DFT results

crystal; symmetry; case; functional; remark; highest-frequency Γ mode without LO–TO splitting [cm^-1]; measured
Y2Te2S; #166; -; r²SCAN+rVV10; without LO-TO splitting; 241; -
Pb2BiNbO6; P4/mmm; -; DFT-PBE; without LO-TO splitting; 680; -
SiGeO4; #109; +1% uniaxial deformation along [001]; PET-MAD-S 1.6 (machine-learned potential); without LO-TO splitting; 895; -
SnZnO2; #99; -; rVV10; without LO-TO splitting; 503; -
BiSbSTe2; -; sheet, +1.5% biaxial strain in its plane; DFT-PBEsol; without LO-TO splitting; 225; -
Nb3V2N5; #166; -; PET-OMat-S (machine-learned potential); without LO-TO splitting; 540; -
CuAu-type copper indium disulfide; -; uniaxial ε_[100] = +2%, ε⊥ = 0; DFT-PBE; without LO-TO splitting; 280; unstrained CuInS2 (I-42d): highest zone-centre phonon = 328 cm⁻¹ (infrared spectroscopy)
YInAlN3; #107; -; PET-OMat-S (machine-learned potential); without LO-TO splitting; 716; -
WFe2B4; #71; -; PET-OMat-S (machine-learned potential); without LO-TO splitting; 812; -
TiSi5C6; P3m1; -; DFT-PBE; without LO-TO splitting; 886; -
Cs2IBr; #225; +1.6% isotropic strain within the (001) plane; SevenNet-0 (machine-learned potential); without LO-TO splitting; 62; -
Zr6AgGa2; P-62m; -; SevenNet-0 (machine-learned potential); without LO-TO splitting; 171; -
HfS2; -; sheet; DFT-PBE; without LO-TO splitting; 316; -
Sc2YAl3O9; #65; -; SevenNet-l3i5 (machine-learned potential); without LO-TO splitting; 839; -
NbSSe; -; 2D slab, ε_biax = +1.5% in plane; DFT-PBE; without LO-TO splitting; 350; -
Ti5MoAl10; #99; -; PET-OMat-S (machine-learned potential); without LO-TO splitting; 343; -
HfSnSi2O8; #119; -; DFT-PBE; without LO-TO splitting; 969; -
Ge5Si; #156; under 1.5 GPa; DFT-PBEsol; without LO-TO splitting; 400; -
Sc5InN6; #12; -; PET-OMAD-S (machine-learned potential); without LO-TO splitting; 639; -
NiAg2Cu4; #107; -; PET-OMat-S (machine-learned potential); without LO-TO splitting; 244; -
CuAu-ordered GaInSb2; P-4m2; at 1.5 GPa; DFT-PBEsol; without LO-TO splitting; 210; -
NbAl2; #139; under 9 GPa; DFT-PBEsol; without LO-TO splitting; 364; -
SnGe; #12; +3% isotropic strain within the (010) plane; PET-OMat-S (machine-learned potential); without LO-TO splitting; 148; -
Sb2SSeTe; #160; -0.75% isotropic strain within the (0001) plane; MACE-MPA-0+D3(BJ) (machine-learned potential); without LO-TO splitting; 240; -
body-centered tetragonal zinc monoxide; -; -1% uniaxial deformation along [001]; SevenNet-l3i5 (machine-learned potential); without LO-TO splitting; 547; unstrained ZnO (P63mc): highest zone-centre phonon = 551.7 cm⁻¹ (single crystal, 10 K, inelastic neutron scattering)
Na2Be2O3; #14; -; DFT-PBEsol; without LO-TO splitting; 822; -
Ga3AlAs4; #156; -0.75% uniaxial deformation along [0001]; DFT-PBEsol; without LO-TO splitting; 367; -
Mn6InGaN2; #123; -; MACE-MPA-0 (machine-learned potential); without LO-TO splitting; 523; -
zinc-blende InP; F-43m; -1.5% biaxial strain in the (001) plane; CHGNet 0.3.0 (machine-learned potential); without LO-TO splitting; 187; unstrained InP (zinc blende, F-43m): highest zone-centre phonon = 302 cm⁻¹ (confocal micro-Raman)
NiW; #25; -; PET-OMat-S (machine-learned potential); without LO-TO splitting; 239; -
Sr3HfMn2O9; #99; -; PET-OMat-S (machine-learned potential); without LO-TO splitting; 698; -
WMoO6; #38; -2% isotropic strain within the (001) plane; DFT-PBEsol; without LO-TO splitting; 1023; -